PBEsol run on W (space group Im-3m) finished: bulk modulus = 327 GPa [measured: bulk modulus 323.2 GPa (298 K, isothermal)]
optB88-vdW run on NbN (space group Fm-3m) finished: bulk modulus = 306 GPa [measured: bulk modulus 348 GPa]
PET-OMat-S (machine-learned potential) run on Lu₃NTe₃ (space group P-62m) finished: bulk modulus = 44 GPa
r2SCAN run on Mg₂CdZnO₄ (space group P4/mmm) finished: bulk modulus = 165 GPa
PET-OMat-S (machine-learned potential) run on Al₂AsSb (space group R3m) finished: bulk modulus = 57 GPa
PBE run on Mo (space group Im-3m) finished: bulk modulus = 261 GPa [measured: bulk modulus 273 GPa (bcc, 298 K)]
PET-OMAD-S (machine-learned potential) run on AgCuAl2 (space group P2/m) finished: bulk modulus = 112 GPa
PBEsol run on YInN₂ (space group P4/mmm), in the YScN₂ lattice finished: bulk modulus = 211 GPa